DFT results

1. trigonal ordered In0.625Ga0.375Se0.875S0.125 (space group P3m1, trigonal), biaxial ε∥ = +1.6%, (0001) plane: HSE06+D3 calculated Eg (direct) 1.030 eV, ΔE vs. the undeformed cell 3.765 meV/atom, avg. in-plane stress (+ = tension) 1.398 GPa
2. monoclinic ordered Sn0.5Ge0.5Se0.25Te0.75 (space group Pm, monoclinic), -1.6% uniaxial deformation along [010]: r2SCAN+rVV10 calculated Eg (direct) 0.708 eV
3. tetragonal CaSr2BaSb2O (space group I4mm, tetragonal): HSE calculated Eg (direct) 1.529 eV
4. orthorhombic Zr2LaKO6 (space group Amm2, orthorhombic): HSEsol calculated Eg (direct) 5.073 eV
5. tetragonal MgLiBN2 (space group I-4m2, tetragonal): AM05+U calculated Eg (direct) 3.638 eV
6. orthorhombic AlLu3O6 (space group Cmc21, orthorhombic), biaxial ε∥ = +1.2%, (100) plane: r²SCAN calculated Eg (direct) 4.723 eV
7. trigonal ordered Mg0.125Cd0.875S0.5Se0.5 (space group P3m1, trigonal): HSE calculated Eg (direct) 1.742 eV
8. Ba2YInAg2S2Se4 (space group C2/m), +1.5% uniaxial strain along [100]: GGA-PBEsol calculated Eg (direct) 0.561 eV
9. monoclinic strontium orthogermanate (space group P21/c, monoclinic): vdW-DF-C09 calculated Eg (direct) 3.679 eV
10. tetragonal Al2In4Sb3As3 (space group P-4m2, tetragonal), biaxial ε∥ = -1.2%, (001) plane: M08-HX calculated Eg (direct) 2.787 eV, optical transition energy (median) 6.576 eV
11. orthorhombic tridymite (silicon(IV) oxide) (space group C2221, orthorhombic), +2.4% biaxial strain in (010), no Poisson relaxation: HSE calculated Eg (direct) 7.303 eV, ΔE vs. the undeformed cell 1.417 meV/atom, avg. in-plane stress (+ = tension) 0.914 GPa [experiment: unstrained SiO2 (P42/mnm): optical gap 8.75 eV (single crystal, 290 K, optical absorption threshold)]
12. Na2CaHfTe4 (space group P2/m): DD-PBE0 calculated Eg (direct) 0.955 eV